DFT results

Within BLYP, cubic SnZr3 [Pm-3m] is found to have a mean atomic volume of 23.4 Å³ per atom. In experiments on SnZr3 (Pm-3n), the volume is 22.31 Å³/atom (diffraction).
triclinic S4SnW [P1] was studied in r2SCAN+rVV10, where its mean atomic volume equals 20.8 Å³ per atom.
Within PBEsol, monoclinic AgAuK2SSe [Cm] is found to have a mean atomic volume of 25.5 Å³ per atom.
tetragonal GePdPt2SiTi [P4mm] was studied in r2SCAN, where its mean atomic volume equals 15.7 Å³ per atom.
monoclinic Nb5TaTe8 [Pm] was studied in PET-OMat-S (machine-learned potential), where its mean atomic volume equals 26.6 Å³ per atom.
trigonal As2GaIn2Sb [P-3m1] was studied in PET-OMat-S (machine-learned potential), where its mean atomic volume equals 23.9 Å³ per atom.
Within r2SCAN, GaAl3As2Sb2 [Pm] is found to have a mean atomic volume of 25.9 Å³ per atom.
Ca2MgO3 [P-3m1] was studied in MACE-MPA-0 (machine-learned potential), where its mean atomic volume equals 12.6 Å³ per atom.
Within HSE06, tetragonal Ga4Pd3Sr2Zn [P-4m2] is found to have a mean atomic volume of 20.4 Å³ per atom.
Within PET-MAD-S 1.6 (machine-learned potential), orthorhombic AgCNTe [Pnnm] is found to have a mean atomic volume of 25.3 Å³ per atom.
rhombohedral Co4Ir3 [R-3m] was studied in PBEsol, where its mean atomic volume equals 12.3 Å³ per atom.
tetragonal La2Ni2Sn [P4/mbm] was studied in r2SCAN, where its mean atomic volume equals 22.4 Å³ per atom.
Within PBEsol, tetragonal Mg4Sr [I4/m] is found to have a mean atomic volume of 27.4 Å³ per atom. In experiments on Mg4Sr (P63/mmc), the volume is 30.15 Å³/atom (diffraction).
Within r2SCAN, trigonal BaCl6InLi [P312] is found to have a mean atomic volume of 28.1 Å³ per atom.
tetragonal CaLa4Y [P4/mmm] was studied in PBEsol, where its mean atomic volume equals 34.6 Å³ per atom.
Within PBEsol, A15 GaNb3 is found to have a mean atomic volume of 16.7 Å³ per atom. When it is measured, the volume is 17.21 Å³/atom (diffraction).
monoclinic Fe8Hf5In2Zr [C2/m] was studied in HSE06, where its mean atomic volume equals 15.1 Å³ per atom.
Within PBEsol+U, orthorhombic AsCuNa2 [Cmcm] is found to have a mean atomic volume of 20.6 Å³ per atom.
monoclinic As2Ga2ORb2 [C2/m] was studied in optB88-vdW, where its mean atomic volume equals 25.0 Å³ per atom.
Within HSEsol, Ti6TlSnC2 [Fm-3m] is found to have a mean atomic volume of 14.6 Å³ per atom.
Within r2SCAN, orthorhombic CuNbSb3Ta [I212121] is found to have a mean atomic volume of 19.8 Å³ per atom.
tetragonal GaLa2Ni2 [P4/mbm] was studied in PET-OMat-S (machine-learned potential), where its mean atomic volume equals 21.2 Å³ per atom.
Within PBEsol, Hf3Zr3P2As2 [Cm] is found to have a mean atomic volume of 19.3 Å³ per atom.
Hg3Zn2SeTe4 [Imm2] was studied in PET-OMAD-S (machine-learned potential), where its mean atomic volume equals 30.6 Å³ per atom.
triclinic OZn2Zr4 [P-1] was studied in SevenNet-0 (machine-learned potential), where its mean atomic volume equals 17.4 Å³ per atom.
trigonal PtSbSe [P3m1] was studied in r2SCAN, where its mean atomic volume equals 22.1 Å³ per atom.
Within r2SCAN, tetragonal Ga8Mg [I4/mmm] is found to have a mean atomic volume of 17.9 Å³ per atom.
Within PBEsol, hexagonal Ba3NSn [P63/mmc] is found to have a mean atomic volume of 32.7 Å³ per atom.
hexagonal Mg3Ni2Sr [P6/mmm] was studied in r2SCAN, where its mean atomic volume equals 20.6 Å³ per atom.
orthorhombic Br6SrTh [Pmma] was studied in PET-OMat-S+D3(BJ) (machine-learned potential), where its mean atomic volume equals 29.7 Å³ per atom.
Within BLYP, hexagonal Ni2SrZn3 [P6/mmm] is found to have a mean atomic volume of 18.1 Å³ per atom.
orthorhombic NbRuTa [Fmm2] was studied in optB86b-vdW, where its mean atomic volume equals 16.5 Å³ per atom.